DFT (PBEsol) run on YLuAu2In4 in Amm2, No. 38 finished: energy of formation = -0.53 eV/atom
MACE-MPA-0 (machine-learned potential) run on CrAg5 in Cmmm, No. 65 (remark: without LO-TO splitting) finished: top optical phonon = 171 cm-1
PBEsol+DMFT run on ZrMnGaC in P-6m2, No. 187, lattice parameters set to TiMnGaC values finished: largest lasting moment of a d shell in the paramagnet = 0.667 μB, largest instantaneous moment of a d shell = 1.988 μB, mass enhancement of the quasiparticles = 1.568
r2SCAN meta-GGA run on Au4In in I4/m, No. 87 finished: density of states within about 0.2 eV of the Fermi level = 0.279 states/eV per atom
AM05 run on In2SnSe in Pmn21 (remark: doubtful: it includes the strain energy of another functional's geometry) finished: energy of formation = -0.18 eV/atom
r2SCAN meta-GGA run on L1₂-ordered Pt3Ag, uniaxially strained by -0.5% along [110] finished: mean Fermi velocity = 4.351 10⁵ m/s, energy relative to the unstrained cell = 0.225 meV/atom, uniaxial stress, positive in tension = -0.927 GPa
r2SCAN meta-GGA run on In2AgSb in P4/mmm, No. 123 finished: density = 7.795 g/cm³, mean distance to the nearest neighbour = 3.202 Å, lattice constant a = 4.809 Å, lattice constant c = 4.230 Å, mean distance from the In site to its 8 nearest neighbours = 3.202 Å
PET-OMat-S+D3(BJ) (machine-learned potential) run on As4Se5 in P21/m, No. 11 (remark: without LO-TO splitting) finished: top optical phonon = 248 cm-1
HSE06 hybrid DFT run on NiAgCu2Al6 in P3m1, No. 156 finished: density of states within about 0.2 eV of the Fermi level = 0.232 states/eV per atom
DFT (PBEsol) run on Ti2Sn in P63/mmc, No. 194, uniaxially strained by -3% along [11-20] finished: volume = 17.5 Å³/atom; vs experiment: unstrained Ti2Sn (P63/mmc): volume = 17.81 Å³/atom (diffraction)
DFT (PBEsol) run on Sn2LaTaO6 in R-3 finished: energy of formation = -2.38 eV/atom
SCAN run on MgPbSe2 in P4/mmm, No. 123 finished: computed band gap = 0.00 eV
DFT (PBEsol) run on MgCdHg4Zn2Te8 in Cm finished: computed band gap = 0.00 eV
r2SCAN meta-GGA run on Co5PdMn2 in R3m, No. 160 finished: density = 8.637 g/cm³, mean distance to the nearest neighbour = 2.511 Å, lattice constant a = 2.610 Å, lattice constant c = 49.95 Å, mean distance from the Mn site to its 12 nearest neighbours = 2.645 Å
MACE-MPA-0 (machine-learned potential) run on Mn3CrCoGe3 in P6322, No. 182 finished: elastic constant C44 = 46.51 GPa, Poisson's ratio (Hill average) = 0.289, longitudinal speed of sound in a polycrystal = 4.970 km/s, transverse speed of sound in a polycrystal = 2.706 km/s, elastic Debye temperature = 377.0 K
LDA (VWN) run on Ca3ScPt4 in P4/mmm, No. 123 (remark: doubtful) finished: density of states within about 0.2 eV of the Fermi level = 0.471 states/eV per atom
r2SCAN meta-GGA run on V2CrRuN4 in P3m1, No. 156 finished: volume = 8.7 Å³/atom
r2SCAN meta-GGA run on LaCe2Sn3Bi6 in C2/m, No. 12, uniaxially strained by +2% along [010] finished: lattice constant a = 11.63 Å, lattice constant b = 7.237 Å, lattice constant c = 8.407 Å, density = 9.548 g/cm³, mean distance to the nearest neighbour = 3.365 Å, shortest distance from La to its first shell of neighbours = 3.425 Å
LAK run on KSrAs in P4/nmm, No. 129 finished: computed smallest direct gap = 1.584 eV
MS1 run on ScCN2F in Cmcm, No. 63 (remark: doubtful: it includes the strain energy of another functional's geometry) finished: energy of formation = -1.52 eV/atom
SCAN run on YFe2Sn2 in I4/mmm, No. 139, lattice parameters set to YPd2Sn2 values finished: computed band gap = 0.00 eV
MACE-MPA-0 (machine-learned potential) run on Rb2NbBr6 in C2/m, No. 12 finished: bulk modulus = 8 GPa
r2SCAN meta-GGA run on Pd5Cu in P4/mmm, No. 123, lattice parameters set to Pd5Ag values finished: density of states within about 0.2 eV of the Fermi level = 1.765 states/eV per atom
mBEEF run on ordered Mo0.5W0.5RhCo2 in Amm2, No. 38 finished: density of states within about 0.2 eV of the Fermi level = 0.583 states/eV per atom, spin polarisation near the Fermi level = 16.54 %, largest spin moment on one atom = 1.135 μB
HSE06+D3 run on C6H16O14 in P-1, No. 2 finished: computed band gap = 6.86 eV
r²SCAN+D3(BJ) run on C10H10Cl6IN2P in C2/m, No. 12 finished: density = 1.999 g/cm³, mean distance to the nearest neighbour = 1.390 Å, lattice constant a = 13.71 Å, lattice constant b = 6.760 Å, lattice constant c = 9.582 Å, β of the conventional cell = 98.23 °
DFT (PBEsol) run on epsilon-Ti2N in P42/mnm, +1.5% shear strain between [110] and [001] finished: density of states within about 0.2 eV of the Fermi level = 0.477 states/eV per atom, energy relative to the unstrained cell = 1.267 meV/atom, shear stress = 2.239 GPa
B3LYP run on calcium carbide in I4/mmm, No. 139, biaxial ε_∥ = +1.5%, (001) plane finished: computed band gap = 3.24 eV
rev-vdW-DF2 run on Cd3Se2Te in P-3m1, No. 164 finished: elastic Debye temperature = 218.4 K
SevenNet-0 (machine-learned potential) run on Sc4ZnCuGa2 in P4/mmm finished: energy of formation = -0.51 eV/atom
BLYP run on HfZrTaNbSn2 in Aem2 (remark: doubtful: it includes the strain energy of another functional's geometry) finished: energy of formation = -0.13 eV/atom
PBE0 run on c-boron nitride, biaxial ε_∥ = -1%, (111) plane finished: computed band gap = 6.61 eV; vs experiment: unstrained BN (cubic, F-43m): band gap = 6.4 eV